Computed values

Q: What does WC give for Hf$_{3}$NbO$_{8}$ (Amm2, no. 38) (-3% [010] uniaxial strain) (remark: doubtful: the average over energy may be far from the value at the Fermi level itself, and can even change the other way)?
A: The DOS near E$_{F}$ (about ±0.4 eV) is 0.311 states/eV per atom.

Q: What does DFT-r2SCAN give for Ta$_{3}$NbSe$_{10}$ (Pmm2, no. 25)?
A: The volume is 26.2 A^3/atom.

Task: estimate the DFT-PBEsol result for an atomically thin sheet of Mo$_{2}$SSe$_{3}$ (+1.5% in-plane biaxial strain) (remark: doubtful).
Answer: ionization potential (IP) 5.40 eV

Q: What does DFT-PBE give for α-elemental iron ((001) plane strained biaxially by +2%)?
A: The mass per unit volume is 8.013 g/cm3, the mean distance to the closest neighbouring atom is 2.469 Å, the min. Fe–1NN distance is 2.469 Å, the d$_{max}$ from Fe to its first coordination shell is 2.469 Å and the out-of-plane strain normal to (001) is -1.949 %.
Measurements on unstrained Fe (α bcc, Im-3m) find a density of 7.9 g/cm³.

Q: What does DFT-PBEsol give for B32 LiCd?
A: The volume is 18.0 A^3/atom.

Task: estimate the GW (G0W0 from PBE) result for In$_{2}$GaAlN$_{4}$ (Cm, no. 8).
Answer: calculated energy band gap 1.43 eV

Q: What does SevenNet-l3i5 (machine-learned potential) give for ZnIn2SiO6 (R-3)?
A: The incompressibility is 142 GPa.

Task: estimate the DFT-PBE result for titania (TiO$_{2}$) (Fm$\bar{3}$m, no. 225) (same cell size and shape as ZrO$_{2}$).
Answer: mean distance to the closest neighbouring atom 2.215 Å and Ti-site bond length averaged over the 8 nearest neighbours 2.215 Å

Q: What does DFT-PBE give for NaLiB$_{2}$O$_{4}$ (I$\bar{4}$, no. 82) (under 4.5 GPa pressure)?
A: The average electron effective mass is 0.66 m_0.

Q: What does DFT-PBEsol give for Ge$_{2}$HfTiO$_{6}$ (I4mm, no. 107)?
A: The volume is 13.0 A^3/atom.

Task: estimate the DFT (LDA) result for AlBNSb (P3m1, no. 156).
Answer: lowest optical-branch frequency at the BZ center (negative for an imaginary mode) -55.16 cm^-1

Q: What does DFT-PBEsol give for MnFePd$_{3}$Ni$_{3}$ (P$\bar{4}$m2, no. 115) ((100) plane strained biaxially by -1.6%)?
A: The length of lattice vector c is 7.286 Å, the mass per unit volume is 10.18 g/cm3, the mean distance to the closest neighbouring atom is 2.517 Å, the min. Mn–1NN distance is 2.606 Å, the d$_{max}$ from Mn to its first coordination shell is 2.712 Å and the out-of-plane strain normal to (100) is 1.926 %.

Q: What does MACE-MPA-0 (machine-learned potential) give for TaNbV$_{2}$O$_{10}$ (Pm, no. 6) (+2% [010] uniaxial strain, lateral dimensions fixed)?
A: The strain energy is 4.183 meV atom⁻¹ and the uniaxial stress (+ tensile, − compressive) is 4.823 GPa.

Q: What does PBE+D3(BJ) give for BiPSTe$_{2}$ (R3m, no. 160)?
A: The volume is 26.0 A^3/atom.

Q: What does revPBE give for B1 barium sulphide?
A: The calculated energy band gap is 2.29 eV.
Measurements on BaS (Fm-3m) find a band gap of 3.81 eV (an indirect gap, at an unstated temperature).

Q: What does PBE+U give for Rb$_{6}$Mn$_{2}$O$_{5}$ (C2/m, no. 12)?
A: The lattice parameter a is 7.123 Å, the b is 12.48 Å, the length of lattice vector c is 7.146 Å and the conventional unit cell angle β is 91.60 °.

Task: estimate the DFT-PBEsol result for Zn6S2Se3Te (P3m1).
Answer: volume 22.1 A^3/atom

Q: What does DFT-PBEsol give for GeSi$_{3}$ (P2/m, no. 10) ((001) plane strained biaxially by +2.4%)?
A: The strain energy is 13.92 meV atom⁻¹ and the average in-plane stress (tensile positive) is 4.388 GPa.

Task: estimate the PET-MAD-S 1.6+D3(BJ) (machine-learned potential) result for Al$_{3}$PAsSb (Imm2, no. 44).
Answer: G$_{Hill}$ 36.91 GPa, VRH-averaged elastic modulus E 93.34 GPa, Poisson's ratio (Voigt–Reuss–Hill average) 0.265, empirical Vickers hardness estimate 5.573 GPa, v$_{L}$ (polycrystal) 5.664 km s⁻¹ and v$_{t}$ (polycrystal) 3.205 km s⁻¹

Q: What does DFT-r2SCAN give for Nb3WO8 (Cmmm)?
A: The formation energy per atom is -2.55 eV/atom.

Q: What does DFT-PBE give for HfV$_{3}$O$_{8}$ (P2/m, no. 10)?
A: The volume is 10.8 A^3/atom.

Q: What does HSE06@PBE give for an atomically thin sheet of tin(IV) sulfide (SnS$_{2}$) (+4.5% in-plane biaxial strain)?
A: The ionization potential (IP) is 7.62 eV.

Task: estimate the DFT-r2SCAN result for TaNbO$_{5}$ (P2/m, no. 10) ((001) plane strained biaxially by -2.4%).
Answer: volume 16.6 A^3/atom

Q: What does DFT-PBEsol give for NaLiBi$_{2}$O$_{6}$ (R32, no. 155)?
A: The volume is 12.8 A^3/atom.